La3ScH4I8 (Imm2) / r2SCAN+D3(BJ) / volume: 28.5 Å³ per atom
Zr6C3N2 (C2/m) / SevenNet-l3i5 (machine-learned potential) / volume: 14.1 Å³ per atom
Sr2Rh (Fm-3m) / PBEsol / volume: 31.0 Å³ per atom
La3Al3Si (Imm2) / PET-MAD-S 1.6 (machine-learned potential) / volume: 26.5 Å³ per atom
MnNb2S6 (C2/m) / r2SCAN+rVV10 (remark: not the ground state) / volume: 19.5 Å³ per atom
SnZnHg2S4 (P-42m) / rev-vdW-DF2 / volume: 26.1 Å³ per atom
Sn3PtTe8 (P-3m1) / PBEsol / volume: 28.5 Å³ per atom
NbRu5Si4 (P4/mmm) / PBEsol / volume: 12.9 Å³ per atom
LiAlS2 (R3m) / SevenNet-l3i5 (machine-learned potential) / volume: 17.7 Å³ per atom
Sr5NbV3O15 (P3m1) / r2SCAN / volume: 12.2 Å³ per atom
SrMg3Cu (P2_1/m) / r2SCAN / volume: 24.7 Å³ per atom
CaNiSi2 (Cmcm) / HSE06 / volume: 17.3 Å³ per atom
rocksalt HfB (Fm-3m) / r2SCAN / volume: 14.0 Å³ per atom
Zr2GaSeS3 (C2/m) / PBEsol / volume: 23.0 Å³ per atom
Cu2AgSn3Sb3 (R3) / rVV10 / volume: 25.6 Å³ per atom
Ni3GeSi2 (P2_1/m) / SevenNet-0 (machine-learned potential) / volume: 12.3 Å³ per atom
CuIrIn4 (P4/mmm) / r2SCAN / volume: 21.1 Å³ per atom
FrLiPo (P4/nmm) / PET-MAD-S 1.6 (machine-learned potential) / volume: 39.3 Å³ per atom
InAl5PAs5 (Cm) / WC / volume: 23.7 Å³ per atom
NbZrTi2As2 (Cmcm) / r2SCAN / volume: 17.0 Å³ per atom
K2TiBrCl5 (I4mm) / PBEsol / volume: 26.6 Å³ per atom
LaY4Al5 (P4/mmm) / PET-OMat-S (machine-learned potential) / volume: 24.1 Å³ per atom
CsLiCu2Br4 (I222) / r2SCAN / volume: 32.3 Å³ per atom
Cd8O2SeS5 (Pm) / PBEsol / volume: 22.7 Å³ per atom
B2Al3In3Sb4As4 (C2) / PET-OMat-S (machine-learned potential) / volume: 25.9 Å³ per atom
Fr2KI3 (P-3m1) / PBEsol / volume: 53.2 Å³ per atom
YAu2Zn5 (C2/m) / PBEsol / volume: 17.3 Å³ per atom
AlGa3Te3Se (Cm) / PET-OMAD-S+D3(BJ) (machine-learned potential) / volume: 26.7 Å³ per atom
Hf3RuZn2 (P4/mmm) / r2SCAN / volume: 17.4 Å³ per atom
Sr2NiPt3Ge4 (P-4m2) / r2SCAN / volume: 19.2 Å³ per atom
In2GeSTe2 (Fmm2) / PBEsol / volume: 25.8 Å³ per atom
NpO2 (Fm-3m) / MACE-MPA-0 (machine-learned potential) / volume: 13.0 Å³ per atom [experiment: volume 13.37 Å³/atom (diffraction)]